Calculations on RbBS2 (R-3c, no. 167) with r2SCAN+rVV10 yield a bulk modulus of 19 GPa.

Calculations on LaSeF (P63/mmc) with DFT (r2SCAN) yield a net magnetic moment of 0.00 μB per atom.

Calculations on Nb2RuAl3 (P6_3/mmc, no. 194) with phonons alone in r2SCAN, at 300 K yield a mean free path of electrons at 300 K in r2SCAN of 3.6 nm.

Calculations on Cu2CdSnTe3S (Cm, no. 8) with r2SCAN+rVV10 yield a lattice thermal conductivity in its best direction at 300 K by the Boltzmann equation in r2SCAN of 4.41 W/(m K).

Calculations on Zn2Ge3O8 (C2/m) with a photodiode's simulation (drift-diffusion, with HSE06's gap and AMSET on r2SCAN's bands) yield a bandwidth-efficiency product of 0.00 GHz and a quantum efficiency at 355 nm of 0.00 %.

With DFT (r2SCAN), we obtain for the (101) surface of V2B (I4/mcm) a work function of 3.59 eV.

Calculations on LiOH (P4/nmm) with HSE06+D3 yield a theoretical band gap of 6.29 eV.

Calculations on Ga3Ge (Fm-3m, no. 225) with DFT (r2SCAN) yield a root-mean-square Fermi velocity of 15.66 10⁵ m/s, a plasma frequency along a of 11.92 eV, a plasma frequency along b of 11.92 eV and a plasma frequency along c of 11.92 eV.

With DFT (r2SCAN), we obtain for Heusler MgPd2In a formation energy of -0.70 eV per atom.

Calculations on Pr2TiO5 (Pnma, no. 62) with r2SCAN+rVV10 yield a volume of 15.1 Å³ per atom.

With DFT (r2SCAN), we obtain for Mg2Co5B4 (Pbam) a shear modulus of 124 GPa and a Young's modulus of 310 GPa.

Experiment gives Sn2S3 (Pnma) a band gap of 1.15 eV (powder, optical measurement). Calculations on Sn2S3 (P-3m1, no. 164) with optB86b-vdW yield a theoretical band gap of 0.00 eV.

Calculations on HfNi4P2 (P4_2/mnm, no. 136) with DFT (r2SCAN) yield a formation energy of -0.80 eV per atom.

Calculations on inverse Heusler Fe2CoAl with DFT (r2SCAN) yield a formation energy of -0.22 eV per atom.

Calculations on HfMoSb4 (Cm, no. 8) with DFT (r2SCAN) yield a net magnetic moment of 0.00 μB per atom.

Calculations on Sc2HgN (Cmcm, no. 63) with r2SCAN, at 300 K with vibrations yield a volume at 300 K with vibrations by r2SCAN of 16.50 Å³ per atom.